Sc2Pd3Pt (space group R-3m)
functional: LAK
mean density of states in a window of roughly ±0.2 eV centred on EF: 0.675 states/eV per atom

ScHf2N (space group Cmmm)
functional: HSE06 hybrid DFT
calculated bandgap: 0.00 eV

tetragonal diplatinum silicide, ε_biax = -2.4% in the (100) plane
functional: HSE12
remark: without LO-TO splitting
ω_max(Γ): 366 cm⁻¹

Ge2Nb4GaSiSb4 (space group I-42m)
functional: optB88-vdW
remark: doubtful: it includes the strain energy of another functional's geometry
enthalpy of mixing ΔH_mix from the P-4m2 end members GeNb2SiSb2 and GeNb2GaSb2: -8.012 meV per atom

Ba2Te2SeS (space group P1), ε_biax = +2.4% in the (001) plane
functional: HSE06 hybrid DFT
maximum distance from Ba to its first-shell neighbors: 3.652 Å
perpendicular strain ε⊥ along the (001) normal: -2.338 %

NaLi2LaP2 (space group P-3m1)
functional: PET-OMat-S+D3(BJ) (machine-learned potential)
E_form: -1.01 eV/atom

Sr2SH2 (space group P-3m1)
functional: AM05
hole conductivity effective mass (directional harmonic mean): 0.540 m0

Al2In2AsSb3 (space group C2)
functional: PET-OMat-S (machine-learned potential)
E_form: -0.17 eV/atom

Ga2AlBP4 (space group P3m1), +3% biaxial strain in the (10-10) plane
functional: r2SCAN meta-GGA
lowest q = 0 optical phonon frequency ν_opt (minus sign if imaginary): 76.47 cm⁻¹

antimony selenide (Sb2Se3) (space group P21/m)
functional: HSE06 hybrid DFT
remark: doubtful
lattice parameter c: 10.88 Å

YHfAu2Ge2 (space group P-3m1)
functional: MACE-MPA-0 (machine-learned potential)
G_VRH: 35.57 GPa
modulus of elasticity (Hill average): 95.30 GPa
ν_VRH: 0.340
isotropic aggregate VP: 3.632 km s⁻¹
transverse acoustic velocity vT in polycrystalline form: 1.790 km s⁻¹
θD^el: 220.0 K

CaCoRuGe2 (space group I-4m2)
functional: r2SCAN meta-GGA
E_form: -0.47 eV/atom

V2Mn (space group I4/mmm), -1.5% (110) biaxial strain, out-of-plane dimension fixed
functional: r²SCAN+rVV10
calculated bandgap: 0.00 eV

LN-type zinc metatitanate, ε_biax = -1.5% in the (0001) plane
functional: DFT (PBEsol)
average volume per atom: 10.0 Å3/atom

rubidium carbodiimide (Rb2CN2) (space group C2/m)
functional: MS0
E_form: -0.49 eV/atom

La3BiS3 (space group C2/m)
functional: r2SCAN meta-GGA
hole conductivity effective mass (directional harmonic mean): 0.418 m0

MnZn3Te4 (space group P-42m)
functional: SCAN+rVV10
magnetic moment: 0.00 μ_B/atom

CsRb2TeF (space group P4/mmm)
functional: r2SCAN meta-GGA
calculated smallest valence-to-conduction band gap at the same k-point: 2.588 eV

Hg6ZnS2Se5 (space group R3m)
functional: HSE06 hybrid DFT
average volume per atom: 27.5 Å3/atom

Au4SiP (space group R-3m)
functional: r2SCAN meta-GGA
ρ_calc: 12.85 g/cc
mean nearest-neighbor separation: 2.573 Å
unit cell dimension a: 4.248 Å
lattice parameter c: 21.01 Å
mean first-shell distance at the Au site: 2.801 Å

GdRh2In (space group I4/mmm)
functional: DFT (PBEsol)
ρ_calc: 11.15 g/cc
mean nearest-neighbor separation: 2.848 Å
avg. distance from Rh to its 8 NNs: 2.849 Å

orthorhombic silicon disulfide
functional: optPBE-vdW
remark: without LO-TO splitting
ω_max(Γ): 594 cm⁻¹
measured: highest zone-centre phonon 630 cm⁻¹ (bulk chain structure of edge-sharing tetrahedra, Raman)

NaTl2AlF6 (space group Fm-3m)
functional: DFT (PBEsol)
average volume per atom: 14.3 Å3/atom

BaSrS2O8 (space group R-3)
functional: AM05
average volume per atom: 14.7 Å3/atom